Simulation summary

Q: What does GGA-PBE give for PdAuSn8 (C222) (remark: doubtful: it includes the strain energy of another functional's geometry)?
A: The ΔH_f is -0.14 eV per atom.

Q: What does GGA-PBEsol give for A15 V3Si (Pm-3n)?
A: The average DOS within approximately ±0.2 eV of the Fermi level is 1.524 states/eV per atom.

Q: What does PET-MAD-S 1.6 (machine-learned potential) give for ordered W0.5Mo0.5O3 (Pmm2) (at 5 GPa)?
A: The mean atomic volume is 13.5 Å³/atom.

Task: estimate the GGA-PBE result for Na2VAlO4 (C2/m) (no spin) (remark: doubtful).
Answer: energy difference E − E_FM (reference initialized as FM) 564.5 meV per V atom

Task: estimate the rVV10 result for HfTiV2O8 (P2).
Answer: average DOS within approximately ±0.4 eV of the Fermi level 0.386 states/eV per atom, spin polarization P close to the Fermi level 96.38 % and largest atomic spin magnetic moment 1.055 μB

Task: estimate the DFT-LDA result for SrMg4Hf (P-6m2) (remark: doubtful).
Answer: average DOS within approximately ±0.4 eV of the Fermi level 0.994 states/eV per atom

Q: What does SevenNet-0 (machine-learned potential) give for Mg4NSbI2 (I-4m2)?
A: The frequency of the lowest Γ-point optical mode (negative values denote imaginary frequencies) is -305.3 cm^-1.

Task: estimate the PBE+D3 result for Se (P3_121).
Answer: mean atomic volume 25.7 Å³/atom
Experimentally, it has a volume of 27.26 Å³/atom (diffraction).

Task: estimate the r²SCAN result for Ruddlesden–Popper Ba3Zr2O7.
Answer: theoretical smallest valence-to-conduction band gap at the same k-point 3.834 eV

Q: What does GGA-PBE give for GeSn2 (I-4m2) (remark: without LO-TO splitting)?
A: The top zone-centre optical mode is 204 cm^-1.

Task: estimate the PET-MAD-S 1.6 (machine-learned potential) result for ordered Sc0.25In0.75N (Pm-3m) (+2.4% uniaxial strain along [111]) (remark: without LO-TO splitting).
Answer: top zone-centre optical mode 492 cm^-1

Q: What does HSE06@PBE give for InAlO3 (P6_3/mmc) (-0.75% biaxial strain in the (0001) plane)?
A: The theoretical smallest valence-to-conduction band gap at the same k-point is 4.429 eV.

Task: estimate the PET-MAD-S 1.6 (machine-learned potential) result for Heusler LiPd2Ga.
Answer: frequency of the lowest Γ-point optical mode (negative values denote imaginary frequencies) 141.5 cm^-1

Task: estimate the DFT-LDA result for As2Se3 (C2/m) (+2% uniaxial strain along [001]) (remark: doubtful: the k-points may have missed a band edge, or a crossing of bands).
Answer: hole eff. mass (directional harmonic avg.) 0.226 m0

Task: estimate the PBE+D3(BJ) result for AlB7P8 (P-6m2) (at 1.5 GPa).
Answer: mean atomic volume 15.4 Å³/atom

Q: What does r²SCAN give for a sheet of ordered AlSe0.5S0.5 (-0.75% biaxial strain in its plane)?
A: The theoretical energy band gap is 2.39 eV.

Task: estimate the DFT-LDA result for TiF (P4_2/mmc) (at 10 GPa).
Answer: mean atomic volume 12.1 Å³/atom

Q: What does GGA-PBEsol give for Be (P63/mmc)?
A: The ρ_0 × λ (∥ c) is 25.67 10⁻¹⁶ Ω m², the Poisson's ratio ν_H in the Hill approximation is 0.053, the isotropic aggregate V_P is 13.27 km/s, the shear sound speed (polycrystalline) is 9.118 km/s and the Debye characteristic temperature from elastic data is 1487 K.
As measured, it has a Poisson's ratio of 0.08 (I-70-A optical grade), a longitudinal speed of sound of 12678 m/s (hcp, polycrystal), a transverse speed of sound of 8880 m/s, or 8.88 km/s (293 K) and a Debye temperature of 1462 K (from elastic constants).

Q: What does PBE+U give for Ba4HfCr3O12 (Cmmm)?
A: The net spin moment is 0.30 Bohr magnetons per atom.

Q: What does DFT-LDA give for Ta2Nb4C3 (C2/m) (C2/m order with 50% unlike pairs)?
A: The ΔH_f is -0.57 eV per atom.

Q: What does DFT-LDA give for Mg4Bi2Se (P4/mmm)?
A: The mean atomic volume is 27.0 Å³/atom.

Q: What does DFT-LDA give for Fe4Co (Fmmm) (remark: doubtful: it includes the strain energy of another functional's geometry)?
A: The ΔH_f is 0.04 eV per atom.

Task: estimate the rev-vdW-DF2 result for Hf3Se4Te2 (P-3m1).
Answer: average DOS within approximately ±0.2 eV of the Fermi level 0.186 states/eV per atom

Q: What does r²SCAN give for TiMoSi2 (Pmm2) (+0.75% biaxial strain in the (001) plane)?
A: The mean atomic volume is 14.6 Å³/atom.